Calculations on trigonal Cr1 Mo1 N2 in P3m1 (-2% uniaxial strain along [1-100]) with GGA-PBE yield a lattice parameter a of 5.540 Å, a unit-cell parameter c of 5.421 Å, a mass density of 8.009 g/cm³, a mean NN distance of 2.045 Å, a shortest Mo nearest-neighbour distance of 2.045 Å and a first-shell Mo bond distance (max.) of 2.181 Å.

Calculations on trigonal As3 B1 Ga2 in P3m1 (+2% biaxial strain in the (0001) plane) with GGA-PBE yield a lattice parameter a of 3.940 Å, a unit-cell parameter c of 9.484 Å, a mass density of 4.883 g/cm³, a mean NN distance of 2.311 Å, a shortest As nearest-neighbour distance of 2.079 Å and a first-shell As bond distance (max.) of 2.489 Å.

Calculations on monoclinic Hf2 S2 Se1 Te1 in Pm (-0.5% uniaxial strain along [010]) with PBE+D3(BJ) yield a lattice parameter a of 6.251 Å, a cell length b of 3.555 Å, a unit-cell parameter c of 12.98 Å, a mass density of 7.227 g/cm³, a mean NN distance of 2.594 Å and a shortest Te nearest-neighbour distance of 2.836 Å.

Calculations on orthorhombic Nb1 O8 Ti2 W1 in Imm2 (+2% uniaxial strain along [010]) with GGA-PBE yield a lattice parameter a of 6.738 Å, a cell length b of 6.922 Å, a unit-cell parameter c of 5.880 Å, a mass density of 6.061 g/cm³, a mean NN distance of 1.992 Å and a shortest Ti nearest-neighbour distance of 1.978 Å.

With PBE+D3(BJ), we obtain for trigonal ZrSe2 (zirconium diselenide) in P-3m1 a lattice parameter a of 3.737 Å, a unit-cell parameter c of 6.032 Å, a mass density of 5.672 g/cm³ and a mean NN distance of 2.686 Å. Experimentally, ZrSe2 (P-3m1) has a = 3.8, c = 6.19 Å (CdI2 type (C6)) and a density of 5.48 g/cm³ (hexagonal).

With GGA-PBE, we obtain for Y6TaNbO14 in C2/m (+1.5% biaxial strain in the (010) plane) a lattice parameter a of 10.70 Å, a cell length b of 7.359 Å, a unit-cell parameter c of 7.621 Å, a mass density of 5.709 g/cm³, a mean NN distance of 2.106 Å and a shortest Y nearest-neighbour distance of 2.196 Å.

Calculations on monoclinic ordered In0.5Ga1.5O3 in Cm with GGA-PBE yield a lattice parameter a of 12.55 Å, a cell length b of 3.164 Å, a unit-cell parameter c of 6.146 Å, a mass density of 5.904 g/cm³, a mean NN distance of 1.933 Å and a lattice parameter β (conventional cell) of 104.5 degrees.

With PBE+D3(BJ), we obtain for orthorhombic Al1 As6 B5 in Amm2 (at 0.5 GPa) a lattice parameter a of 6.877 Å, a cell length b of 3.453 Å, a unit-cell parameter c of 18.35 Å, a mass density of 4.044 g/cm³, a mean NN distance of 1.981 Å and a shortest As nearest-neighbour distance of 1.885 Å.

With PBE+D3(BJ), we obtain for trigonal ordered In0.75Ga0.25Se in P3m1 a lattice parameter a of 3.967 Å, a unit-cell parameter c of 16.45 Å, a mass density of 5.410 g/cm³ and a mean NN distance of 2.617 Å.

Calculations on orthorhombic CuO2 (copper peroxide) in Cmcm with PBE+D3(BJ) yield a lattice parameter a of 2.812 Å, a cell length b of 9.717 Å, a unit-cell parameter c of 4.245 Å, a mass density of 5.471 g/cm³ and a mean NN distance of 1.875 Å.

With rev-vdW-DF2, we obtain for trigonal B2 H8 Mg1 in P-3m1 a lattice parameter a of 4.593 Å, a unit-cell parameter c of 5.455 Å, a mass density of 0.900 g/cm³ and a mean NN distance of 1.279 Å. Experimentally, B2 H8 Mg1 (γ, Ia-3d) has a density of 0.55 g/cm³.

With GGA-PBEsol, we obtain for Sn2Ge3Se5 in C2/m (-1% biaxial strain in the (001) plane) a lattice parameter a of 13.32 Å, a cell length b of 3.993 Å, a unit-cell parameter c of 9.952 Å, a mass density of 6.131 g/cm³, a mean NN distance of 2.790 Å and a shortest Sn nearest-neighbour distance of 2.862 Å.

With GGA-PBEsol, we obtain for rhombohedral Ga1 Mg1 O4 Sc1 in R3m (+0.5% uniaxial strain along [0001]) a lattice parameter a of 3.295 Å, a unit-cell parameter c of 25.17 Å, a mass density of 4.274 g/cm³, a mean NN distance of 1.972 Å, a shortest O nearest-neighbour distance of 1.903 Å and a first-shell O bond distance (max.) of 2.155 Å.

Calculations on trigonal Cu2 Ga1 O4 Sc1 in P-3m1 (-1.6% uniaxial strain along [0001]) with GGA-PBEsol yield a lattice parameter a of 3.111 Å, a unit-cell parameter c of 11.21 Å, a mass density of 5.403 g/cm³, a mean NN distance of 1.869 Å, a shortest Ga nearest-neighbour distance of 2.029 Å and a first-shell Ga bond distance (max.) of 2.029 Å.

Calculations on rhombohedral Al2 La1 O6 Y1 in R32 (-1.2% uniaxial strain along [0001]) with GGA-PBEsol yield a lattice parameter a of 5.334 Å, a unit-cell parameter c of 12.72 Å, a mass density of 6.005 g/cm³, a mean NN distance of 1.984 Å, a shortest La nearest-neighbour distance of 2.392 Å and a first-shell La bond distance (max.) of 2.392 Å.

Calculations on tetragonal Co4 Fe5 Pd1 in P4/mmm (-0.5% biaxial strain in the (001) plane) with GGA-PBEsol yield a lattice parameter a of 2.739 Å, a unit-cell parameter c of 15.18 Å, a mass density of 9.060 g/cm³, a mean NN distance of 2.437 Å, a shortest Pd nearest-neighbour distance of 2.646 Å and a first-shell Pd bond distance (max.) of 2.739 Å.

With GGA-PBE, we obtain for orthorhombic Fe2 Ga3 Ho1 in Cmcm a lattice parameter a of 9.347 Å, a cell length b of 8.027 Å and a unit-cell parameter c of 5.197 Å.

Calculations on β-quartz germania in P6222 (at 6 GPa) with LDA yield a lattice parameter a of 5.123 Å, a unit-cell parameter c of 6.010 Å, a mass density of 3.815 g/cm³, a mean NN distance of 1.726 Å, a shortest O nearest-neighbour distance of 1.726 Å and a first-shell O bond distance (max.) of 1.726 Å. In experiments on GeO2 (phase not stated) at ambient pressure, the density is 4.228 g/cm³ (given as specific gravity).

With GGA-PBE, we obtain for orthorhombic Fe1 Rh1 Sc1 in Imma (+1.5% biaxial strain in the (001) plane) a lattice parameter a of 4.895 Å, a cell length b of 5.467 Å, a unit-cell parameter c of 7.034 Å, a mass density of 7.188 g/cm³, a mean NN distance of 2.621 Å and a shortest Fe nearest-neighbour distance of 2.447 Å.

Calculations on a 2D sheet of ordered MoS1.5Se0.5 with r²SCAN yield a lattice parameter a of 3.216 Å, a cell length b of 5.567 Å, a mean NN distance of 2.424 Å, an out-of-plane distance between the outermost atoms of 3.259 Å, a shortest Se nearest-neighbour distance of 2.527 Å and a first-shell Se bond distance (max.) of 2.532 Å.

Calculations on orthorhombic Ga1 In3 P3 Sb1 in Pmm2 with GGA-PBEsol yield a lattice parameter a of 4.170 Å, a cell length b of 8.414 Å, a unit-cell parameter c of 5.895 Å, a mass density of 5.049 g/cm³, a mean NN distance of 2.502 Å and a shortest Sb nearest-neighbour distance of 2.746 Å.

Calculations on monoclinic Co1 Cs2 F6 Tl1 in C2/m with PBE+U yield a lattice parameter a of 9.243 Å, a cell length b of 9.348 Å, a unit-cell parameter c of 6.562 Å and a lattice parameter β (conventional cell) of 134.6 degrees.

With r²SCAN, we obtain for rhombohedral ordered Al0.2Sc0.8N in R-3m a lattice parameter a of 3.125 Å, a unit-cell parameter c of 38.14 Å, a mass density of 4.275 g/cm³, a mean NN distance of 2.198 Å, a shortest Al nearest-neighbour distance of 2.126 Å and a first-shell Al bond distance (max.) of 2.126 Å.

Calculations on hexagonal Cr6 Ge6 Y1 in P6/mmm with GGA-PBE yield a lattice parameter a of 5.107 Å and a unit-cell parameter c of 8.317 Å. Experiment gives it a = 5.169, c = 8.279 Å (HfFe6Ge6-type, powder X-ray diffraction).

With GGA-PBE, we obtain for monoclinic ordered Sn0.5Ge0.25Si0.25 in C2/m (+4.5% biaxial strain in the (100) plane) a lattice parameter a of 13.97 Å, a cell length b of 4.507 Å, a unit-cell parameter c of 7.940 Å, a mass density of 4.568 g/cm³, a mean NN distance of 2.599 Å and a shortest Sn nearest-neighbour distance of 2.726 Å.

Calculations on orthorhombic Al4 O9 V2 in Pbam with PBE+U yield a lattice parameter a of 7.535 Å, a cell length b of 8.034 Å and a unit-cell parameter c of 5.799 Å.

Calculations on HfTi5N6 in P2/m (-1.2% biaxial strain in the (001) plane) with GGA-PBEsol yield a lattice parameter a of 5.161 Å, a cell length b of 2.983 Å, a unit-cell parameter c of 7.434 Å, a mass density of 7.281 g/cm³, a mean NN distance of 2.093 Å and a shortest Hf nearest-neighbour distance of 2.161 Å.

With r²SCAN, we obtain for orthorhombic Cu1 Lu1 S3 Sr1 in Cmcm a lattice parameter a of 3.894 Å, a cell length b of 12.98 Å, a unit-cell parameter c of 10.02 Å, a mass density of 5.541 g/cm³, a mean NN distance of 2.493 Å and a shortest Sr nearest-neighbour distance of 2.979 Å. As measured, Cu1 Lu1 S3 Sr1 (Cmcm) has a = 3.91, b = 12.942, c = 10.019 Å (polycrystal, powder X-ray diffraction, on the paper's own axes).

Calculations on a 2D sheet of Se4 Ta1 W1 with GGA-PBE yield a lattice parameter a of 3.403 Å, a cell length b of 5.899 Å, a mean NN distance of 2.566 Å, an out-of-plane distance between the outermost atoms of 3.392 Å, a shortest Ta nearest-neighbour distance of 2.587 Å and a first-shell Ta bond distance (max.) of 2.612 Å.

Calculations on monoclinic CsSrCl3 (cesium strontium chloride) in Cm with GGA-PBEsol yield a lattice parameter a of 7.957 Å, a cell length b of 7.940 Å, a unit-cell parameter c of 5.637 Å, a mass density of 3.048 g/cm³, a mean NN distance of 2.980 Å and a lattice parameter β (conventional cell) of 90.46 degrees.

With GGA-PBE, we obtain for hexagonal B1 Mn9 Re1 Ru3 in P63/mmc a lattice parameter a of 7.508 Å and a unit-cell parameter c of 7.891 Å.

With GGA-PBE, we obtain for Cu3AsS4 in Pmn21 (+0.5% biaxial strain in the (001) plane) a lattice parameter a of 7.501 Å, a cell length b of 6.506 Å, a unit-cell parameter c of 6.166 Å, a mass density of 4.347 g/cm³, a mean NN distance of 2.291 Å and a shortest As nearest-neighbour distance of 2.289 Å. In experiments on Cu3AsS4 (Pmn21), a = 7.426, b = 6.452, c = 6.163 Å (diffraction, on the paper's own axes). In experiments on unstrained Cu3AsS4 (enargite, Pmn21), the density is 4.45 g/cm³.